DFT results

According to DFT-PBEsol, AuIn2Sn2 (space group Aea2) ((001)-plane biaxial strain: +4.5%, cell clamped out of plane) has a mean nearest-neighbour distance of 2.897 Å, a smallest first-neighbour distance of indium of 2.904 Å and a longest In bond length in the first coordination shell of 3.581 Å. At the SevenNet-0 (machine-learned potential) level, LiInTi2O6 (space group R3) shows a polycrystalline shear modulus in the Voigt-Reuss-Hill approximation of 55.81 GPa, an isotropic Young's modulus in the Voigt–Reuss–Hill (VRH) scheme of 145.1 GPa, an elastic stiffness constant C11 of 228.9 GPa, an elastic stiffness constant C12 of 103.8 GPa, an elastic stiffness constant C13 of 66.84 GPa and an elastic stiffness constant C33 of 174.1 GPa. According to PBE+D3(BJ), BiAsSb6Se12 (space group Pm) (under biaxial strain of -1% in the (001) plane) has a longest Bi bond length in the first coordination shell of 2.967 Å and an out-of-plane strain normal to (001) of 1.079 %. According to SCAN, an atomically thin sheet of ordered W0.5Mo0.5Se2 (isotropic in-plane strain of -1%) has a valence band maximum below the vacuum level of 5.37 eV. According to PET-OMAD-S (machine-learned potential), B3Al2NP4 (space group Cm) has a polycrystalline shear modulus in the Voigt-Reuss-Hill approximation of 25.55 GPa, an isotropic Young's modulus in the Voigt–Reuss–Hill (VRH) scheme of 70.59 GPa, a Voigt-Reuss-Hill Poisson ratio ν_VRH of 0.381, a longitudinal sound speed in the polycrystalline material of 7.392 km/s, a transverse sound velocity vt of the polycrystalline aggregate of 3.237 km/s and a Debye temperature from elastic constants of 438.6 K. According to DFT-PBE, ZrSiC2 (space group P3m1) (constrained to the TiSiC2 lattice) has a mean nearest-neighbour distance of 1.923 Å and a Zr-site bond length averaged over the 4 nearest neighbours of 2.062 Å. At the WC level, Ni3S2 (space group R32) (-1.6% uniaxial strain along [11-20]) shows a volume of 12.8 Å³/atom. Measurements on unstrained Ni3S2 (R32) find a volume of 13.60 Å³/atom (diffraction). According to DFT-r2SCAN, NiMn (space group P4/mmm) has a DOS within ~0.4 eV of EF of 0.592 states/eV per atom, a highest Γ-point phonon frequency of the simulation cell of 264.7 cm-1 and a maximum local spin moment of 3.620 Bohr magnetons. At the HSE06@PBE level, θ-aluminum(III) oxide (space group C2/m) (under biaxial strain of -1% in the (001) plane) shows a calculated band gap of 6.41 eV. In experiments on unstrained Al2O3 (θ, C2/m), the band gap is 7.4 eV. According to PET-MAD-S 1.6 (machine-learned potential), ordered Mo0.5W0.5O3 (space group P4mm) (under biaxial strain of +0.75% in the (001) plane) has a volume of 14.2 Å³/atom. At the PET-OMAD-S+D3(BJ) (machine-learned potential) level, lithium gallium disulfide (space group P-3m1) (under biaxial strain of +1.5% in the (0001) plane) shows a strain energy Es of 4.002 meV/atom and a mean in-plane normal stress in the tension-positive convention of 2.663 GPa. At the MACE-MPA-0 (machine-learned potential) level, scandium orthoaluminate (space group R3c) shows a volume of 10.0 Å³/atom. In experiments on ScAlO3 (Pnma), the volume is 9.30 Å³/atom (diffraction).